Computed values

GGA-PBEsol gives the ordered PdGe₀.₅Si₀.₅(100) surface [Pmn2₁, #31] (3.4 Å film) a work function of 4.77 eV.

r²SCAN predicts that V_Al[0] (site 4 of 4) in Al7 Cu1 [C2/m, #12] (24-atom cell, Al-rich) has a formation energy of 0.82 eV.

optB88-vdW predicts that Sb_Te (next to 3 Nb) in Nb1 Se2 Te2 W1 [P3m1, #156] (1 in 8) has a density of states within about 0.4 eV of the Fermi level of 0.456 states/eV per atom.

PBE+D3 predicts that the Bi2 La1 Li3(101̄0) surface [P3̄m1, #164] (16.2 Å film) (remark: doubtful: it includes the strain energy of another functional's geometry) has a surface energy of 1.09 J/m2.

r²SCAN gives Se substituting for Te in ZnTe [F-43m] (1 in 16) (remark: doubtful: it includes the strain energy of another functional's geometry) a substitution energy of -0.42 eV.

rVV10 predicts that the (001) surface of CaC2 [I4/mmm] (15.8 Å film) has a calculated smallest direct gap of 1.534 eV.

GGA-PBE gives YScAlInN4 [Pmm2] (remark: doubtful) a hole mass (harmonic mean over directions) of 0.579 m_e.

GGA-PBEsol predicts that TiTaNbAl9 [Cm] has a formation energy of -0.39 eV/atom.

DFT-LDA predicts that B_Si (6-fold site) in ordered Ge₁.₅Si₁.₅N₄ [Imm2, #44] (1 in 6) (remark: doubtful: it includes the strain energy of another functional's geometry) has a substitution energy of 3.57 eV.

MACE-MPA-0 (machine-learned potential) gives ordered In₀.₅Ga₁.₅O₃ [R3, #146] a formation energy of -1.90 eV/atom.

SCAN gives Hf1 S2 Se2 Sn1 [Cm, #8] (remark: doubtful: it includes the strain energy of another functional's geometry) a formation energy of -0.96 eV/atom.

Experimentally, SnO2 (rutile, P42/mnm) has an ionisation energy of 8.5 eV. GGA-PBEsol gives the α-PbO2-type SnO₂(001) surface (10.5 Å film) an ionization potential of 7.33 eV.